DFT (PBEsol) gives SnAu8 [I4/mmm] a compression modulus of 154 GPa.

rMS-RPBEl predicts that Sn7S5Se2 [R-3m] has a volume of 25.6 Å³/atom.

HSE06@PBE gives ZnLiN [F-43m] (-1% axial strain in the [111] direction) a calculated direct gap E_g,dir of 1.936 eV. Measurements on unstrained ZnLiN (F-43m) find a band gap of 1.98 eV (photoacoustic spectroscopy).

DFT (PBEsol) gives SnAuCu [I4/mmm] a volume of 17.7 Å³/atom.

evGW0@r2SCAN predicts that GaO [Immm] (external pressure of 8 GPa) has a calculated electronic band gap of 4.23 eV.

TASK gives GdScCu2O2Te2 [P4mm] a total magnetic moment per atom of 0.87 μ_B/atom.

r2SCAN meta-GGA predicts that InGa3Sb3As [Pmm2] has a max. Γ phonon freq. (computed cell) of 237.8 cm⁻¹ and a ΔH_mix relative to InGa3As4 (Pmm2) and InGa3Sb4 (Pmm2) of 27.45 meV per atom.

r2SCAN meta-GGA predicts that Bi2Sr3O8 [R-3m] has a min. optical phonon freq. at Γ (imag. as negative) of -122.9 cm⁻¹, an orientationally averaged electronic relative permittivity ε_r,∞ of 3.958 and a mean long-wavelength refractive index of 1.990.

DFT-LDA gives CsPtO6I [P312] an E_f of -1.13 eV per atom.

HSE06 hybrid DFT gives WTaCN [Pm] a D(E) averaged from about 0.2 eV below to about 0.2 eV above E_F of 0.042 states/eV per atom.

DFT (PBEsol) gives Ga2NP [P-4m2] (remark: without LO-TO splitting) a highest optical phonon frequency at Γ of 534 cm⁻¹.

r2SCAN+D3(BJ) gives Zr2VSe5S [Cm] a total magnetic moment per atom of 0.12 μ_B/atom.

HISS predicts that AlRh2Si2 [P-3m1] (constrained to the Ni2AlSi2 lattice) (remark: without LO-TO splitting) has a highest optical phonon frequency at Γ of 521 cm⁻¹.

HSE06 hybrid DFT gives ordered Sn0.25Si0.25Ge0.5 [P-4m2] ((001) in-plane biaxial strain of -0.75%) a calculated electronic band gap of 0.64 eV.

AM05 gives L21 AlRu2Nb (+1.5% axial strain in the [111] direction) a D(E) averaged from about 0.2 eV below to about 0.2 eV above E_F of 0.080 states/eV per atom, an energy relative to the unstrained structure of 2.993 meV per atom and a σ (uniaxial, tension positive) of 4.500 GPa.

r2SCAN meta-GGA predicts that ZrRu2Si [Fm-3m] (-3% uniaxial strain along [001]) has an energy relative to the unstrained structure of 16.13 meV per atom and a σ (uniaxial, tension positive) of -11.81 GPa.